Within HSE12, a (010)-oriented BiBrCaS2 surface [C2/m, #12] (film thickness 8.0 Å) is found to have a calculated bandgap energy of 3.3 eV.
a (100)-oriented Ag2LaSn2 surface [I4/mmm, #139] (film thickness 4.5 Å) was studied in DFT-PBEsol, where its calculated bandgap energy equals 0.0 eV.
Within DFT (LDA), AlCZr2 [R-3m, #166] is found to have a calculated bandgap energy of 0.0 eV.
Within hybrid DFT (HSE06), a sheet of SnMoS3Se [C2/m] (2 layers) is found to have a calculated bandgap energy of 0.0 eV.
Within HSEsol, a (100)-oriented AuCuSi2Y surface [I-4m2, #119] (film thickness 8.1 Å) is found to have a calculated bandgap energy of 0.0 eV.
Within DFT-PBEsol, a (10-10)-oriented Pt5W surface [R32, #155] (film thickness 5.5 Å) is found to have a calculated bandgap energy of 0.0 eV.
Within DFT-PBEsol, a (100)-oriented AlSi2Zr2 surface [Immm, #71] (film thickness 7.7 Å) is found to have a calculated bandgap energy of 0.0 eV.
N2OTaY [Pnma, #62] was studied in TM, where its calculated bandgap energy equals 1.2 eV. As measured, N2OTaY (alloy, Pnma) has a band gap of 2.1 eV (diffuse reflectance).
a (110)-oriented Co2La4Mg3 surface [P2/m, #10] (film thickness 9.9 Å) was studied in hybrid DFT (HSE06), where its calculated bandgap energy equals 0.0 eV.
Within hybrid DFT (HSE06), ordered PbSe0.625S0.125Te0.25 [F222, #22] (remark: doubtful: the cell's symmetry or starting geometry may have kept it from a lower structure) is found to have a calculated bandgap energy of 0.7 eV.
Sn2YZn [P4/nmm, #129] was studied in DFT (r2SCAN), where its calculated bandgap energy equals 0.0 eV.
Ti2ZrMoSeS7 [Cm] was studied in hybrid DFT (HSE06), where its calculated bandgap energy equals 0.0 eV.
Within hybrid DFT (HSE06), the (001) surface of RhPt2 [I41/amd] (5.8 Å film) is found to have a calculated bandgap energy of 0.0 eV.
A (001) film of IrGeSe (about 14 Å thick (on the ordered crystal's own axes), with Te for the outermost Se) was studied in HISS, where its calculated bandgap energy equals 0.0 eV.
a (10-11)-oriented Si3Yb5 surface [P63/mcm, #193] (film thickness 9.5 Å) was studied in hybrid DFT (HSE06), where its calculated bandgap energy equals 0.0 eV.
Within evGW@r2SCAN, Ba2MgSi2Sr [Pmc21, #26] is found to have a calculated bandgap energy of 0.3 eV.
Within hybrid DFT (HSE06), AsS2Se3Zr4 [C2/m, #12] is found to have a calculated bandgap energy of 0.0 eV.
The (110) surface of SrMnZrN3 [P21/m] (9.0 Å film) was studied in PBEsol+DMFT, where its calculated bandgap energy equals 0.0 eV.
A (100) surface slab of AgIn (approximately 13 Å thick, indexed in the ordered unit cell, with Bi on the outermost In sites) was studied in DFT-PBEsol, where its calculated bandgap energy equals 0.0 eV.
Within hybrid DFT (HSE06), PdCuIn4 [I422] is found to have a calculated bandgap energy of 0.0 eV.
ordered Mg0.2Hg0.8Se0.2Te0.8 [Imm2, #44] was studied in N12-SX, where its calculated bandgap energy equals 0.2 eV.
Sr5Mg4Zn [P4/mmm] was studied in hybrid DFT (HSE06), where its calculated bandgap energy equals 0.0 eV.
CuRb2S4V [Fddd, #70] was studied in DFT-PBEsol, where its calculated bandgap energy equals 1.3 eV.
Within DFT (r2SCAN), a (010) surface slab of AuHfN (thickness t ≈ 10 Å (ordered-cell indices)) is found to have a calculated bandgap energy of 0.0 eV.